{"formula": "KCdBiBr6", "sg": "No. 149", "xc": "WC", "atomic volume [Å³ per atom]": 34}
{"formula": "SrOs2O6", "sg": "No. 193", "xc": "PBEsol+U", "atomic volume [Å³ per atom]": 14}
{"formula": "C16H6F4N2O2", "sg": "No. 14", "case": "pressurized to 4 GPa", "measured": "C16H6F4N2O2 (P21/c) at ambient pressure: volume = 10.29 Å³/atom (100 K, diffraction)", "xc": "optPBE-vdW", "atomic volume [Å³ per atom]": 9}
{"formula": "GaAl3N2P2", "sg": "No. 156", "case": "under biaxial strain of +0.75% in the (11-20) plane", "xc": "PBEsol", "atomic volume [Å³ per atom]": 15}
{"formula": "Y3O", "sg": "No. 182", "xc": "optPBE-vdW", "atomic volume [Å³ per atom]": 23}
{"formula": "Nb5C4N", "sg": "No. 166", "case": "pressurized to 10 GPa", "xc": "MACE-MPA-0 (machine-learned potential)", "atomic volume [Å³ per atom]": 11}
{"formula": "LuPd3Au", "sg": "P1", "case": "P1 order with 39% unlike pairs", "xc": "r²SCAN", "atomic volume [Å³ per atom]": 17}
{"formula": "NbRh2", "sg": "No. 139", "xc": "AM05", "atomic volume [Å³ per atom]": 15}
{"formula": "bcc SF6", "measured": "SF6 (C2/m): volume = 12.64 Å³/atom (diffraction)", "xc": "r2SCAN+D3(BJ)", "remark": "doubtful: two programs disagree under rev-vdW-DF2", "atomic volume [Å³ per atom]": 13}
{"formula": "YHf4Fe5", "sg": "P4/mmm", "xc": "PET-OMat-S (machine-learned potential)", "atomic volume [Å³ per atom]": 16}
{"formula": "SnZnSSe", "sg": "P3m1", "case": "+3% biaxial strain in the (0001) plane", "xc": "r2SCAN+rVV10", "atomic volume [Å³ per atom]": 26}
{"formula": "Sn4Ge10SiC", "sg": "No. 1", "xc": "PET-OMAD-S (machine-learned potential)", "atomic volume [Å³ per atom]": 24}
{"formula": "LaNiGe", "sg": "P63/mmc", "xc": "PBEsol", "atomic volume [Å³ per atom]": 21}
{"formula": "Mn2Co3Au3", "sg": "No. 47", "xc": "HSE06", "remark": "doubtful: it relaxed to a cell whose proportions differ from the given one's by over 8%", "atomic volume [Å³ per atom]": 15}
{"formula": "Pd3C", "sg": "No. 167", "xc": "PET-OMat-S (machine-learned potential)", "atomic volume [Å³ per atom]": 13}
{"formula": "TlSe-type In0.5Ga0.5Se", "sg": "No. 140", "xc": "HSEsol+SOC", "atomic volume [Å³ per atom]": 25}